When MgAgBi (F-43m) is calculated with DFT (PBEsol), the bulk modulus B is 60 GPa. When half-Heusler NbRuSb is calculated with DFT (PBEsol), the bulk modulus B is 186 GPa. We ran DFT (PBEsol) on MgCdS2 (P3m1) and found that its bulk modulus B is 60 GPa. We ran DFT (PBEsol) on antiperovskite Ti3InC and found that its bulk modulus B is 159 GPa. When monoclinic Ag-Al compound AgAl5 (No. 10) is calculated with MACE-MPA-0 (machine-learned potential), the bulk modulus B is 82 GPa. When tetragonal ordered CsI0.5Cl0.5 (No. 123) is calculated with DFT (PBEsol), the bulk modulus B is 14 GPa. We ran PET-OMAD-S (machine-learned potential) on wurtzite boron monophosphide (external pressure of 4 GPa) and found that its bulk modulus B is 180 GPa. In experiments on BP (zinc blende, F-43m) at ambient pressure, the bulk modulus is 173 GPa (elastic measurements). When cubic ordered AlSb0.25As0.75 (No. 215) is calculated with DFT (PBEsol), the bulk modulus B is 67 GPa. When rhombohedral yttrium magnesium boride (Y2MgB6) (No. 166) is calculated with DFT (PBEsol), the bulk modulus B is 163 GPa. When NaCl-type scandium monophosphide is calculated with DFT (PBE), the bulk modulus B is 99 GPa. When cubic sodium germanide (NaGe3) (No. 221) is calculated with DFT (PBEsol), the bulk modulus B is 56 GPa. When AlB2-type HfB2 (P6/mmm) (at 10 GPa) is calculated with PET-OMAD-S (machine-learned potential), the bulk modulus B is 263 GPa. In experiments on HfB2 (P6/mmm) at ambient pressure, the bulk modulus is 222 GPa. When HfNbGe2 (P4/mmm) is calculated with r2SCAN meta-GGA, the bulk modulus B is 135 GPa. When tetragonal gallium scandium nitride (Ga2ScN3) (No. 119) is calculated with DFT (PBEsol), the bulk modulus B is 170 GPa. When monoclinic GaAl2P2N (No. 8) is calculated with PET-OMat-S (machine-learned potential), the bulk modulus B is 99 GPa. We ran r2SCAN meta-GGA on NiAs-type NiTe (P63/mmc) and found that its bulk modulus B is 106 GPa. Experimentally, it has a bulk modulus of 103 GPa. We ran SevenNet-l3i5 (machine-learned potential) on W2IrCu (Pmm2) and found that its bulk modulus B is 284 GPa. When defect chalcopyrite ZnGa2S4 (I-4) is calculated with DFT (PBEsol), the bulk modulus B is 48 GPa. We ran DFT (PBEsol) on Pt (Fm-3m) and found that its bulk modulus B is 293 GPa. Experimentally, it has a bulk modulus of 278.3 GPa (298 K, isothermal). We ran DFT (PBEsol) on Ag (Fm-3m) and found that its bulk modulus B is 119 GPa. In experiments on it, the bulk modulus is 103.8 GPa (300 K, adiabatic). When rhombohedral magnesium germanium nitride (MgGeN2) (No. 160) is calculated with PET-MAD-S 1.6 (machine-learned potential), the bulk modulus B is 136 GPa. When tetragonal ordered Sc0.25In0.25Al0.5N (No. 99) is calculated with DFT (PBEsol), the bulk modulus B is 207 GPa. We ran PET-OMAD-S (machine-learned potential) on monoclinic ordered Ba0.5Sr0.5Cd2As2 (No. 12) and found that its bulk modulus B is 49 GPa. We ran DFT (PBEsol) on zinc-blende ZnS (No. 216) and found that its bulk modulus B is 78 GPa. Experimentally, it has a bulk modulus of 76.6 GPa (β).